DFT results

r²SCAN+D3 predicts that monoclinic CsSbS2 (space group No. 14) has a calculated least direct gap of 2.36 eV. rVV10 predicts that Td-tungsten ditelluride has a net moment of 0.00 μB per atom. r²SCAN+D3 predicts that V2CAs (space group P63/mmc) has an energy of formation of -0.65 eV per atom. vdW-DF2 predicts that dwornikite (NiSO4·H2O) has a volume of 10.2 Å³ per atom. In the lab, NiSO4·H2O (C2/c) shows a volume of 9.50 Å³/atom (diffraction). HSE predicts that LaIr2 (space group Fd-3m) has a volume of 18.8 Å³ per atom. Experiment gives it a volume of 18.92 Å³/atom (diffraction). GGA-PBEsol predicts that monoclinic K3Ta2AsSe11 (space group No. 9) has a volume of 27.2 Å³ per atom. Experiment gives K3Ta2AsSe11 (Cc) a volume of 27.78 Å³/atom (diffraction). diffusion Monte Carlo predicts that grossite (calcium dialuminate) (r2SCAN-optimized structure) has a cohesive energy of 6.34 eV per atom. B3LYP predicts that cubic bismuth silicon oxide (space group No. 197) has a calculated band gap of 4.05 eV. As measured, it has a band gap of 3.4 eV (80 K, photocurrent excitation). r²SCAN predicts that rocksalt rubidium bromide (space group No. 225) has an energy of formation of -1.99 eV per atom. When it is measured, the formation enthalpy is -394.6 kJ/mol, or -2.045 eV/atom (cubic, 298 K). HSE predicts that trigonal calcium iodide (space group No. 164) (using the r2SCAN-rVV10 relaxed structure) has a calculated least direct gap of 5.21 eV. r²SCAN predicts that orthorhombic Th2Se5 (space group No. 60) has an energy of formation of -1.78 eV per atom. BLYP gives CrB-type HfPt an energy of formation of -1.21 eV per atom. In the lab, it shows a formation enthalpy of -226 kJ/mol (experimental value quoted from Gachon et al.).